1. hexagonal KSr(CO3)F (potassium strontium carbonate fluoride) [P-6m2, #187]: GW (G0W0 from r²SCAN) computed smallest direct gap 7.57 eV, spectral weight of the quasiparticle peak at the VBM 0.81, Z_CBM 0.89, computed E_g (with SOC) 7.57 eV, computed E_g^dir (with SOC) 7.57 eV [experiment: optical gap = 6.36 eV (single crystal, UV transmission cut-off wavelength)]
2. La8Si5ON14 [P-1]: DFT-HSE06 computed smallest direct gap 3.40 eV, computed E_g (with SOC) 3.40 eV
3. trigonal lanthanum cobalt scandium oxide La3Co2ScO9 [P-3m1, #164]: DFT-HSE06 computed smallest direct gap 3.92 eV, computed E_g (with SOC) 3.83 eV
4. orthorhombic C5H7Cl2N5 [Pnma, #62]: DFT-HSE06 computed smallest direct gap 3.81 eV, computed E_g (with SOC) 3.81 eV